DFT results

| crystal | symmetry | system | experiment | functional | remark | result |
|---|---|---|---|---|---|---|
| AgP<sub>2</sub>BiS<sub>6</sub> | - | 2D slab, at the lattice parameters of AgP<sub>2</sub>BiSe<sub>6</sub> | - | HSE06+D3(BJ) | doubtful: a control may not isolate what it is meant to, or may not be quite as described | E<sub>vac</sub> − E<sub>CBM</sub> 4.2 eV |
| WMoSe4 | P-6m2 | - | WMoSe4 (alloy, P63/mmc): smallest direct gap = 1.56 eV (optical absorption at room temperature) | optB88-vdW | - | computed direct gap E<sub>g</sub>,dir 1.222 eV |
| ZnInAlO4 | Imma | -1.5% uniaxial strain along [010] | - | DFT-r2SCAN | - | E<sub>strain</sub> 1.642 meV per atom; uniaxial stress (tension positive) -3.192 GPa |
| Lu<sub>2</sub>CuGa<sub>8</sub> | P4/mmm | - | - | BLYP | - | formation energy per atom -0.3 eV per atom |
| Li4AgCuSb2 | R3m | - | - | DFT (LDA) | - | computed band gap E<sub>g</sub> 0.4 eV |
| GeSc<sub>2</sub>Se<sub>2</sub>Te<sub>2</sub> | I-4m2 | - | - | DFT-r2SCAN | - | effective mass of electrons 0.50 mₑ |
| ordered Na<sub>0.5</sub>Li<sub>0.5</sub>BBr<sub>4</sub> | Amm2 | - | - | DFT (LDA) | doubtful: it includes the strain energy of another functional's geometry | formation energy per atom -1.1 eV per atom |
| Ag9InSn2 | P-6m2 | - | - | DFT-PBE | - | formation energy per atom 0.1 eV per atom |
| Ta3CN2 | P63/mmc | - | - | MACE-MPA-0 (machine-learned potential) | - | formation energy per atom -0.8 eV per atom |
| C15 CaAl<sub>2</sub> | Fd-3m | - | formation enthalpy = -100 kJ/mol | DFT-r2SCAN | - | formation energy per atom -0.4 eV per atom |
| AgCrS<sub>2</sub>O<sub>8</sub> | C2/m | - | - | DFT-r2SCAN | - | largest local spin magnetic moment μ<sub>spin</sub> 2.870 Bohr magnetons |
| Y<sub>3</sub>ScO<sub>6</sub> | R3 | - | - | DFT-PBEsol | - | unit-cell edge length a 5.646 Å; lattice parameter c 14.69 Å; crystallographic density D<sub>x</sub> 5.009 g/cm^3; mean nearest-neighbour distance 2.157 Å |